DFT results

| Formula | Space group | Case | lab value | Theory | Result |
|---|---|---|---|---|---|
| ScGaCu2O4 | P-6m2, hexagonal | m/n superlattice, m = 2, n = 2 | - | PET-MAD-S 1.6 (machine-learned potential) | Hill-averaged shear modulus G_H 55.59 GPa; polycrystalline Young's modulus (Hill) 149.1 GPa; ν_VRH 0.341; polycrystalline longitudinal sound velocity 6.543 km/s; transverse acoustic velocity v_T in polycrystalline form 3.217 km/s; θ_D from elastic constants 472.2 K |
| Cs2YbCl4 | I4/mmm, tetragonal | +1.5% biaxial strain parallel to (001), zero out-of-plane strain | - | PBEsol | E_strain 2.305 meV per atom; half-trace of the in-plane stress tensor (compression negative) 0.795 GPa |
| bixbyite gallium oxide | - | - | Ga2O3 (C2/m): volume = 10.44 Å³/atom (273 K, diffraction) | HSE06 | mean atomic volume 10 Å^3/atom |
| Ca3Ga3Si2TaO14 | P321 | - | - | r2SCAN+D3(BJ) | E_f -2.9 eV per atom |